First-principles data

formula  space group  method  volume [Å³ per atom]  measured
KLi2BO3  Pnma  r²SCAN  11.6  volume = 11.82 Å³/atom (diffraction)